Simulation summary

formula; symmetry; case; theory; remark; result; expt.
Fe2Pt3Ni(001) surface; P2/m, #10; film thickness 19.8 Å; PBE; -; magnetic moment per atom 1.31 Bohr magnetons per atom; -
HfTaNbC3; Imm2, #44; nitrogen on the carbon site (NC) (site 2 of 3), doped with 6.67% nitrogen; PBEsol; -; "lattice parameter a 3.173 Å; unit-cell edge length b 4.494 Å; cell length c 9.516 Å; average distance from the impurity site to the 6 nearest atoms 2.276 Å; volume change per atom -0.290 %"; -
zinc-blende indium(III) nitride(110) surface; -; film thickness 7.1 Å; PBE+D3(BJ); doubtful: it includes the strain energy of another functional's geometry; surface energy γ 1.60 J/m²; -
NiCdSn2; P-3m1; (10-10) surface, 11.0 Å film; PBE; -; WF 4.19 eV; -
gallium(II) telluride; -; sheet; PW91; -; conduction band minimum below the vacuum level 3.93 eV; -
GeSb2SeTe3; R3m, #160; sheet, thickness 1 layer; rev-vdW-DF2; -; "avg. NN distance rNN 2.947 Å; thickness between the outermost atoms 10.87 Å; lattice parameter a 4.180 Å"; -
GeBi2Te4; R-3m, #166; sheet, 2 ML; r2SCAN+rVV10; -; mh* (harmonic average over directions) 0.268 m₀; -
Zn4Te2SSe; Amm2; -; PET-OMAD-S (machine-learned potential); -; "aggregate shear-wave velocity VS 2.220 km/s; θD from elastic constants 255.0 K"; -
MnP-type palladium monogermanide; -; neutral palladium vacancy defect (VPd), 32-atom supercell; PBEsol; -; DOS within ~0.4 eV of EF 0.292 states/eV per atom; -
BiSbS2I2; Pmc21; sheet, 1 layer; PBE+D3(BJ); -; IP 6.19 eV; -
HfNF(001) surface; P-1, #2; film thickness 15.9 Å; HSE06@PBE; -; computed minimum vertical band gap 3.326 eV; -
ordered PbS0.5Te0.5(11-20) surface; R-3m, #166; film thickness 6.7 Å; PET-OMat-S (machine-learned potential); -; surface energy γ 0.45 J/m²; -
ordered Sb2S1.5Te1.5; P1, #1; chlorine on the tellurium site (ClTe) (site 3 of 3), substituted fraction x = 1/9; PET-OMat-S (machine-learned potential); doubtful: it includes the strain energy of another functional's geometry; substitution energy E_sub -0.89 eV; -
ordered Na0.6K0.4F; R-3m, #166; neutral fluorine vacancy defect (VF) (site 2 of 3), 30-atom supercell; PBEsol; -; "mean outward relaxation of the nearest neighbours around the defect 0.103 Å; largest displacement of a host atom 0.120 Å"; -
α-zirconium monosilicide; Pnma, #62; -; AM05; -; DOS within ~0.2 eV of EF 0.269 states/eV per atom; -
TaNbAsP(010) surface; Imm2, #44; film thickness 6.9 Å; PBE; -; WF 4.72 eV; -
La2NP; R-3m; C substituting for N, under +1% of biaxial strain in the (0001) plane ({111} on the underlying cubic axes), 1 in 7; PBE; -; substitution energy E_sub 3.07 eV; -
V2Cl(001) surface; C222, #21; film thickness 5.7 Å; PBE; -; computed VBM–CBM gap 0.00 eV; -
ordered Sc0.5Al0.5N; -; (11-20) film, slab thickness ca. 9 Å, Miller indices {110} referred to the underlying cubic lattice; PBE; -; IP 3.78 eV; -
Nb2CN; R-3m, #166; neutral nitrogen vacancy defect (VN), 28-atom supercell; r2SCAN+SOC; -; DOS within ~0.4 eV of EF 0.312 states/eV per atom; -
InSn(010) surface; Cmme, #67; film thickness 9.3 Å; PBE; -; surface energy γ 0.36 J/m²; -
PtIr2PdGe2Si2; Pm, #6; -; PW91; -; "DOS within ~0.4 eV of EF 0.207 states/eV per atom; energy of mixing ΔE_mix (reference states: PtPd3Ge2Si2 and PtIr3Ge2Si2, both in space group Pm) -20.79 meV/atom"; -
GeSn4SiN8; Pm, #6; -; r²SCAN; -; electron effective mass 0.19 m₀; -
MnP-type zirconium monotelluride(010) surface; -; film thickness 9.3 Å; PET-OMat-S (machine-learned potential); -; surface energy γ 0.88 J/m²; -
Heusler LuAu2In; -; -; PBE; -; lattice parameter a 6.934 Å; a = 6.822 Å
In3Cu5O4; P2; -; PW91; doubtful: it includes the strain energy of another functional's geometry; enthalpy of formation -0.50 eV atom⁻¹; -
IrPdGe; P4/nmm, #129; zinc on the palladium site (ZnPd), substituted fraction x = 1/8; PBE; doubtful: it includes the strain energy of another functional's geometry; substitution energy E_sub -0.44 eV; -
Bi4AsTe4Cl; C2/m, #12; sheet, thickness 1 layer; LDA; -; computed VBM–CBM gap 0.21 eV; -
ordered HfTe0.25S1.75; -; sheet; PET-OMAD-S (machine-learned potential); doubtful: the cell and its end members may not have kept one structure; mixing enthalpy ΔH_mix with respect to HfS2 and HfTe2 in the same 2D structure 1.438 meV/atom; -
wurtzite boron nitride(11-20) surface; -; film thickness 7.7 Å; revPBE; -; conduction band minimum below the vacuum level 2.47 eV; BN (cubic, F-43m): electron affinity = -0.3 eV
tellurium-I; -; -; LDA; doubtful: so small a gap may close between the k-points; computed VBM–CBM gap 0.03 eV; band gap = 0.32 eV (300 K, direct)
MoSSe; -; sheet; r²SCAN; -; IP 5.82 eV; -